r2SCAN run on indium protactinium fluoride InPaF6 (No. 166) finished: computed direct band gap = 2.24 eV
HSE06 run on tantalum dioxychloride (No. 63) finished: computed direct band gap = 3.60 eV
HSE06 run on potassium copper nitride K2CuN (No. 62) finished: computed direct band gap = 1.27 eV, D_calc = 3.12 g/cc
r²SCAN+U run on lithium lanthanum iron oxide LiLa2FeO6 (No. 148) finished: computed direct band gap = 1.88 eV
HSE06 run on Li2Mg4GeAs2 (No. 164) finished: computed direct band gap = 1.67 eV
HSE06 run on NaBiF6 (R-3) finished: computed direct band gap = 5.39 eV
r²SCAN+rVV10 run on Mo(OH)3 (P-1) finished: computed direct band gap = 2.26 eV
HSE06 run on K2NaGaAs2 (Ibam) finished: computed direct band gap = 1.61 eV
HSE06 run on Cs3BiCl6 (R-3c) finished: computed direct band gap = 5.12 eV
HSE06 run on barium zirconium tin oxide Ba2ZrSnO6 (No. 225) finished: computed direct band gap = 5.90 eV [measured: BaZr0.5Sn0.5O3 (alloy, Pm-3m): band gap 4.2 eV (UV-vis diffuse reflectance at room temperature)]
r²SCAN+U run on copper iron oxide CuFe3O6 (No. 146) finished: computed direct band gap = 0.93 eV
HSE06 run on barium gold nitride Ba2AuN (No. 164) finished: computed direct band gap = 0.91 eV